Simulation summary

With SevenNet-0 (machine-learned potential), we obtain for Ta2CN (#187) a softest optical mode frequency at q = 0 (negative if unstable) of 87.42 cm-1.
With rev-vdW-DF2, we obtain for CdSn2ZnO4 (Imm2) a ΔHf of -1.2 eV per atom.
With PBE+U, we obtain for La2PbHfO6 (R-3) a Debye characteristic temperature from elastic data of 312.9 K.
Calculations on Sr2GaNbN4 (strontium gallium niobium nitride) (#99) with PBE yield a directional harmonic mean hole mass ⟨1/mh*⟩⁻¹ of 0.730 m_0.
Calculations on Gd2Pt6Al2P (gadolinium platinum aluminum phosphide) (#38) with PBE+U yield an average volume per atom of 18 Å³/atom.
With GFN1-xTB (tight binding), we obtain for ordered Sn0.0625Ge0.0625Si0.875 (#115) a GH of 41.60 GPa, a polycrystalline Young's modulus (Hill) of 106.8 GPa, a c11 of 143.0 GPa, a c12 of 41.42 GPa, a c13 of 61.72 GPa and a c33 of 123.1 GPa.
With SCAN, we obtain for FePtB2 (I-4m2) a calculated E_gap of 0.0 eV.
Calculations on ordered Sn0.5Si0.5O2 (#4) with PBE yield an average nearest-neighbor distance at the 4-coordinate Sn site of 1.953 Å.
Calculations on WTi2ReS8 (tungsten titanium rhenium sulfide) (#25) with rev-vdW-DF2 yield a N(E) within ~0.4 eV of EF of 0.431 states/eV per atom.
With LDA, we obtain for Ga2In3N4As (Imm2) a ΔHf of -0.4 eV per atom.
With r2SCAN, we obtain for CoAl2O4 (Fd-3m) (remark: not the ground state) a maximum atom-resolved spin moment of 2.442 μ_B. In the lab, it shows an ordered moment of 2.4 μB (spinel, powder, for Co, 1.6 K, zero-field 59Co NMR with measured hyperfine coupling).
Calculations on NbAg intermetallic (#123) with PET-OMAD-S (machine-learned potential) yield an average volume per atom of 17 Å³/atom.